First-principles data

- In2Al4PSb5 (P1), neutral Sb vacancy (site 1 of 5), 24-atom cell: HSE06 calculated largest eigenvalue gap in the neighborhood of the Fermi level 0.402 eV, calculated HOMO-LUMO energy gap ΔE_HL 0.000 eV
- rhombohedral ZnIn2TiO6 (R3), Se_O (3-fold site), on 1 of 24 sublattice sites: HSE06 calculated largest eigenvalue gap in the neighborhood of the Fermi level 3.010 eV, calculated HOMO-LUMO energy gap ΔE_HL 3.010 eV
- rocksaline MgMoN2, Ru_Mg, on 1 of 8 sublattice sites: DD-r2SCANH calculated largest eigenvalue gap in the neighborhood of the Fermi level 1.120 eV, calculated HOMO-LUMO energy gap ΔE_HL 1.120 eV
- CsVN2 (Fd-3m), Nb substituting for V, 1 in 8: DSH calculated largest eigenvalue gap in the neighborhood of the Fermi level 1.428 eV, calculated HOMO-LUMO energy gap ΔE_HL 1.428 eV
- ScAlN2 (P2/m), neutral H interstitial, 24-atom cell: HSE06 calculated largest eigenvalue gap in the neighborhood of the Fermi level 1.804 eV, calculated HOMO-LUMO energy gap ΔE_HL 0.000 eV
- orthorhombic dicalcium stannate (Pbam), P_Sn, on 1 of 4 sublattice sites: HSE06 calculated largest eigenvalue gap in the neighborhood of the Fermi level 3.215 eV, calculated HOMO-LUMO energy gap ΔE_HL 0.000 eV; vs experiment: undoped Ca2SnO4 (Pbam): band gap 5.05 eV
- alpha-tellurium(IV) oxide (P41212), vanadium at the Te position, on 1 of 8 sublattice sites: Hartree-Fock (remark: doubtful) calculated largest eigenvalue gap in the neighborhood of the Fermi level 11.07 eV; vs experiment: undoped TeO2 (P41212): band gap 3.58 eV (powder, 295 K, diffuse reflectance)
- chalcopyrite copper indium ditelluride: HSE06 calculated largest eigenvalue gap in the neighborhood of the Fermi level 0.976 eV, calculated HOMO-LUMO energy gap ΔE_HL 0.976 eV; vs experiment: band gap 0.95 eV
- monoclinic Ga2AlP3 (Cm), neutral V_Al (site 1 of 2), supercell of 36 atoms: r²SCAN (remark: doubtful: the moment doesn't fit the electron count, so bands are partly filled on this k-mesh) calculated largest eigenvalue gap in the neighborhood of the Fermi level 1.261 eV, calculated HOMO-LUMO energy gap ΔE_HL 0.000 eV
- monoclinic LiFeAl2O6 (C2/m), Co_Fe, on 1 of 5 sublattice sites: HSE06 (remark: not the ground state) calculated largest eigenvalue gap in the neighborhood of the Fermi level 1.827 eV, calculated HOMO-LUMO energy gap ΔE_HL 1.827 eV, net magnetic moment of the simulation cell (spin only) 14 μB, largest local magnetic moment (spin contribution) 2.845 μB
- rhombohedral LiLuS2 (R-3m): B3PW91 calculated largest eigenvalue gap in the neighborhood of the Fermi level 3.383 eV, calculated HOMO-LUMO energy gap ΔE_HL 3.383 eV
- monoclinic Hg3Zn5Te8 (Cm), neutral V_Zn (site 1 of 4), supercell of 32 atoms: r²SCAN calculated largest eigenvalue gap in the neighborhood of the Fermi level 0.801 eV, calculated HOMO-LUMO energy gap ΔE_HL 0.000 eV
- tetragonal silver aluminium oxide (I-42d), neutral O_i, supercell of 32 atoms: r2SCAN+D3(BJ)-ATM calculated largest eigenvalue gap in the neighborhood of the Fermi level 1.147 eV, calculated HOMO-LUMO energy gap ΔE_HL 0.268 eV; vs experiment: AgAlO2 (Pna21): optical gap 2.95 eV (at an unstated temperature, on a powder)
- NaAlSe2 (C2/m), neutral Se vacancy (3-fold site), 32-atom cell: r²SCAN calculated largest eigenvalue gap in the neighborhood of the Fermi level 2.520 eV, calculated HOMO-LUMO energy gap ΔE_HL 2.520 eV
- double perovskite K2LiAlH6, Sr_K, on 1 of 8 sublattice sites: HSE06 calculated largest eigenvalue gap in the neighborhood of the Fermi level 3.313 eV, calculated HOMO-LUMO energy gap ΔE_HL 0.000 eV
- tetragonal Na2HgSe2 (I4/mmm): DD-r2SCANH calculated largest eigenvalue gap in the neighborhood of the Fermi level 2.620 eV, calculated HOMO-LUMO energy gap ΔE_HL 2.620 eV
- orthorhombic CsLa2CuSe4 (Cmcm): HSE06 calculated largest eigenvalue gap in the neighborhood of the Fermi level 1.826 eV, calculated HOMO-LUMO energy gap ΔE_HL 1.826 eV
- CdI2-type silicon(IV) sulfide, Te_S, on 1 of 48 sublattice sites: HSE06+D3(BJ) calculated largest eigenvalue gap in the neighborhood of the Fermi level 1.808 eV, calculated HOMO-LUMO energy gap ΔE_HL 1.808 eV
- Ga6AlP7 (R3m), S substituting for P (site 3 of 7), 1 in 21: WC calculated largest eigenvalue gap in the neighborhood of the Fermi level 1.133 eV, calculated HOMO-LUMO energy gap ΔE_HL 0.000 eV
- ε-molybdic anhydride: DSH calculated largest eigenvalue gap in the neighborhood of the Fermi level 4.124 eV, calculated HOMO-LUMO energy gap ΔE_HL 4.124 eV; vs experiment: MoO3 (α): band gap 3.0 eV (approximate, reported values vary from 2.7 to 3.2 eV)
- trigonal Be2HgZnTe4 (P3m1), As_Te (next to 1 Be and 3 Zn), on 1 of 16 sublattice sites: HSE06 calculated largest eigenvalue gap in the neighborhood of the Fermi level 1.474 eV, calculated HOMO-LUMO energy gap ΔE_HL 0.000 eV
- trigonal elemental sulfur (P3221), Cd_S (site 1 of 2), with 5.56% cadmium: r2SCAN+D3(BJ) calculated largest eigenvalue gap in the neighborhood of the Fermi level 1.219 eV, calculated HOMO-LUMO energy gap ΔE_HL 1.219 eV; vs experiment: undoped S (Fddd): band gap 2.6 eV (300 K)
- tetragonal scheelite BiVO4 (I41/a), Pt substituting for V, 1 in 4: PBEsol calculated largest eigenvalue gap in the neighborhood of the Fermi level 0.976 eV, calculated HOMO-LUMO energy gap ΔE_HL 0.000 eV
- GaAl5As6 (C222), Cd substituting for Al (site 1 of 3), 1 in 10: r²SCAN calculated largest eigenvalue gap in the neighborhood of the Fermi level 1.553 eV, calculated HOMO-LUMO energy gap ΔE_HL 0.000 eV